We ran DFT-HSE06 on WTe3O12 [P-1] and found that its calculated bandgap is 3.58 eV.

We ran r2SCANh on luzonite-type In0.75Ga0.25As [P-43m] and found that its calculated bandgap is 0.66 eV. Measurements on In0.75Ga0.25As (alloy, F-43m) find a band gap of 0.57 eV (12 K, band-to-band photoluminescence peak).

We ran evGW0 on NaGe2N3 [Cmc21] and found that its calculated bandgap is 4.68 eV.

We ran DFT-r2SCAN on Ba8FeNb7O28 [Cm] and found that its calculated bandgap is 1.34 eV.

We ran DFT-HSE06 on La4Ga2O9 [P21/c] and found that its calculated bandgap is 5.35 eV.

When PbBi2Po2S2 [R-3m] is calculated with r2SCAN+rVV10, the calculated bandgap is 0.38 eV.

We ran r2SCANh on Bi2Si3O9 [P63/m] and found that its calculated bandgap is 5.15 eV.

When PbBi2Se4 [R-3m] is calculated with DFT-HSE06, the calculated bandgap is 0.71 eV. In experiments on it, the band gap is 0.32 eV.